Q: What does r²SCAN+U give for cubic CsCe3Br10 [Fm-3m]?
A: The volume is 32.9 Å³/atom.

Task: estimate the r²SCAN+rVV10 result for MnVO(PO4) [C2/c].
Answer: volume 10.8 Å³/atom

Q: What does r2SCAN give for ScMgRuH6 [F-43m]?
A: The volume is 8.2 Å³/atom.

Q: What does r²SCAN+rVV10 give for monoclinic Tl2BrCl [P21/m]?
A: The energy of formation is -1.04 eV/atom.

Q: What does r²SCAN+rVV10 give for triclinic Ti3W2O11Cl2 [P-1]?
A: The density is 4.89 g/cm³, the energy above competing phases is 38 meV/atom and the cohesive energy is 6.31 eV/atom.

Q: What does HSE06 give for RbLaTe4 [P4/nbm]?
A: The theoretical band gap is 1.03 eV.

Task: estimate the r²SCAN+U result for triclinic CsFe2Sb2O7 [P1].
Answer: net moment 0.00 μB/atom

Task: estimate the PBE result for orthorhombic NaCu2O3 [Cmmm].
Answer: volume 12.7 Å³/atom

Task: estimate the r²SCAN+rVV10 result for orthorhombic Cs2PdS2 [Immm].
Answer: density 5.08 g/cm³, energy above competing phases -42 meV/atom and cohesive energy 3.52 eV/atom

Task: estimate the r2SCAN result for hexagonal VMn2Sb3 [P63/mcm].
Answer: theoretical band gap 0.00 eV

Q: What does r²SCAN+rVV10 give for CaYAgS3 [C2/m]?
A: The theoretical least direct gap is 1.90 eV.

Q: What does HSE06 give for tetragonal LiGaSi2N4 [I-4]?
A: The net moment is 0.00 μB/atom.

Task: estimate the r2SCAN result for orthorhombic Na3AlF6 [Immm].
Answer: density 2.84 g/cm³, energy above competing phases 67 meV/atom and cohesive energy 4.54 eV/atom
In experiments on Na3AlF6 (α, cryolite, P21/c), the density is 2.97 g/cm³.

Task: estimate the r²SCAN+rVV10 result for CuPt-ordered In2SbAs.
Answer: theoretical band gap 0.00 eV
In the lab, InAs0.50Sb0.50 (alloy, zinc blende, F-43m) shows a band gap of 0.11 eV (film, 5 K, magneto-infrared transmission).

Task: estimate the r²SCAN+rVV10 result for cubic Li2AgBi [F-43m].
Answer: density 7.11 g/cm³, energy above competing phases 44 meV/atom, cohesive energy 2.61 eV/atom and states at Fermi level 0.01 per eV per atom

Q: What does r2SCAN give for orthorhombic ZrIr2Cu [Pmmn]?
A: The theoretical band gap is 0.00 eV.

Q: What does r²SCAN+rVV10 give for Na4TlF5 [R-3m]?
A: The net moment is 0.00 μB/atom.

Q: What does r2SCAN give for cubic Sr6Sn2OF [Fm-3m]?
A: The bulk modulus is 41 GPa.

Q: What does HSE06 give for Cs2SiTe3 [C2/m]?
A: The theoretical least direct gap is 1.95 eV.

Q: What does r²SCAN+rVV10 give for cubic KRuCl6 [F-43m]?
A: The energy of formation is -1.13 eV/atom.

Task: estimate the r²SCAN+D4 result for orthorhombic Au3Br2 [Cmcm].
Answer: density 9.45 g/cm³ and energy above competing phases 54 meV/atom

Q: What does r2SCAN give for tetragonal RaSrHf2O6 [P4/mmm]?
A: The net moment is 0.00 μB/atom.

Q: What does r²SCAN+rVV10 give for hexagonal TaF3 [P-62m] (remark: the magnetic order is undecided)?
A: The net moment is 0.25 μB/atom.

Task: estimate the r2SCAN result for triclinic NiCr2S2Cl4 [P-1].
Answer: theoretical least direct gap 1.54 eV

Task: estimate the r²SCAN+U result for Sr3FeRuO7 [I4mm].
Answer: volume 13.2 Å³/atom

Q: What does r²SCAN+rVV10 give for tetragonal RbTlBr3 [P4mm]?
A: The net moment is 0.00 μB/atom.

Task: estimate the PBE result for Lu2MnS4 [Fd-3m].
Answer: volume 23.2 Å³/atom
As measured, it has a volume of 23.26 Å³/atom (diffraction).

Task: estimate the PBE result for Rb2AuSn [I-42m].
Answer: energy of formation -0.26 eV/atom

Q: What does r2SCAN give for hexagonal Ba2InO3Br [P63/mmc]?
A: The volume is 22.8 Å³/atom.

Q: What does r²SCAN+U give for monoclinic NaNiO2 [Cc]?
A: The volume is 9.8 Å³/atom.
When NaNiO2 (C2/m) is measured, the volume is 9.98 Å³/atom (diffraction).

Task: estimate the optB86b-vdW result for hexagonal TlOF [P63mc].
Answer: energy of formation -1.22 eV/atom

Q: What does PBE linear response give for Ba2TiReO6 [R-3m] (transition: Néel)?
A: The Curie-Weiss temperature by linear response is -1185 K and the magnon bandwidth by linear response is 190 meV.